First-principles data

Calculations on CaMgPtSn [Cmc21] with DFT-r2SCAN yield a formation energy of -0.86 eV atom⁻¹.
With r2SCAN+rVV10, we obtain for C8H12CuN6O6 [P-1] a mean atomic volume of 9.6 Å^3/atom. In experiments on it, the volume is 10.09 Å³/atom (123 K, diffraction).
Calculations on Ag1 Ba1 Sr1 Zn1 [Amm2] with DFT-r2SCAN yield a Re(ε) at 633 nm of -8.9 and an imaginary permittivity ε″ at 633 nm of 7.5.
Calculations on C9H10EuNO12 [P-1] with r2SCAN+rVV10 yield a number of electrons in occupied 4f states per Eu atom of 6.2, an occupied Eu 4f band centre relative to the VBM of -0.89 eV, a number of electrons in occupied 2p states per C atom of 2.2, an occupied C 2p band centre relative to the VBM of -5.20 eV, a number of electrons in occupied 2p states per O atom of 4.8 and an occupied O 2p band centre relative to the VBM of -3.18 eV.